DFT results

We ran DFT-PBEsol on a Zr dopant on a Lu site in Lu$_{2}$MnSe$_{4}$ (space group I4$_{1}$/amd, no. 141) (1 in 8) and found that its energy of substitution is 1.31 eV. When Au$_{4}$Mg$_{2}$Sn (space group C2/m, no. 12) is calculated with DFT (r2SCAN), the lattice parameter along the a axis is 8.565 Å, the unit-cell parameter b is 4.452 Å and the c is 14.12 Å. When Ba$_{3}$O$_{4}$Sr (space group Amm2, no. 38) is calculated with optPBE-vdW, the V/N is 26.3 Å^3/atom. We ran hybrid DFT (HSE06) on a monoclinic MnBiS2Br(100) slab (space group #12) (film thickness 18.7 Å) (remark: not the ground state) and found that its magnetic moment per atom is 1.00 μ_B/atom. We ran DFT (LDA) on AlCo$_{2}$Si (space group P2$_{1}$, no. 4) and found that its D(E) averaged from about 0.4 eV below to about 0.4 eV above E$_{F}$ is 0.793 states/eV per atom, its spin polarization near the Fermi level is -7.15 % and its maximum spin magnetic moment on a single atom is 0.149 μ_B. When a neutral Zn vacancy (site 1 of 4) in Hg$_{3}$Te$_{8}$Zn$_{5}$ (space group Cm, no. 8) (32-atom cell, from the pure elements) is calculated with hybrid DFT (HSE06) (remark: doubtful: it includes the strain energy of another functional's geometry), the energy of formation is 2.96 eV. We ran PET-MAD-S 1.6 (machine-learned potential) on a neutral In-on-Rh antisite defect in In$_{2}$Rh (space group I4/mcm, no. 140) (24-atom cell, Rh-rich) (remark: doubtful) and found that its energy of formation is 2.97 eV. When a N dopant on a C site (site 2 of 4) in C$_{7}$Nb$_{2}$W$_{5}$ (space group P$\bar{6}$m2, no. 187) (14.3% N) is calculated with DFT (r2SCAN), the lattice parameter along the a axis is 2.938 Å, the c is 19.98 Å, the average distance from the dopant site to its 6 nearest neighbors is 2.216 Å and the per-atom volume change ΔV/V$_{0}$ is -0.497 %. When FePt$_{3}$ (0001) (space group P6$_{3}$/mmc, no. 194) (8.9 Å film) is calculated with DFT (r2SCAN), the WF is 5.37 eV. We ran DFT-PBEsol on the (0001) surface of Mg2Sc2Ag3 (space group R-3m) (7.1 Å film) and found that its D(E) averaged from about 0.2 eV below to about 0.2 eV above E$_{F}$ is 0.719 states/eV per atom. We ran HSEsol on the (110) surface of CaSiN2 (space group I-42d) (5.5 Å film) and found that its calculated E$_{g}$ (direct) is 3.603 eV. Measurements on bulk CaSiN2 (Pbca) find an optical gap of 4.5 eV (at an unstated temperature, by diffuse reflectance). We ran DFT (LDA) on a Pb dopant on a Bi site in Ba$_{2}$BiO$_{6}$Sn (space group Fm$\bar{3}$m, no. 225) (1 in 4) and found that its D(E) averaged from about 0.4 eV below to about 0.4 eV above E$_{F}$ is 0.092 states/eV per atom. When a Sn dopant on a Ge site in β-NaFeO2-type GeN$_{2}$Zn (1 in 8) is calculated with hybrid DFT (HSE06) (remark: doubtful: it includes the strain energy of another functional's geometry), the energy of substitution is 1.40 eV. When a neutral Bi vacancy in YAg9Bi2 (space group P-1) (36-atom cell) is calculated with DFT (r2SCAN), the D(E) averaged from about 0.4 eV below to about 0.4 eV above E$_{F}$ is 0.398 states/eV per atom. We ran hybrid DFT (HSE06) on a neutral Ag vacancy in Rh2AgZn3 (space group Cmmm) (24-atom cell, from the pure elements) (remark: doubtful: it includes the strain energy of another functional's geometry) and found that its energy of formation is 0.40 eV. When the (100) surface of LaZn3Al (space group I4mm) (8.6 Å film) is calculated with vdW-DF-cx (remark: doubtful: it includes the strain energy of another functional's geometry), the surface energy γ is 1.59 J m⁻².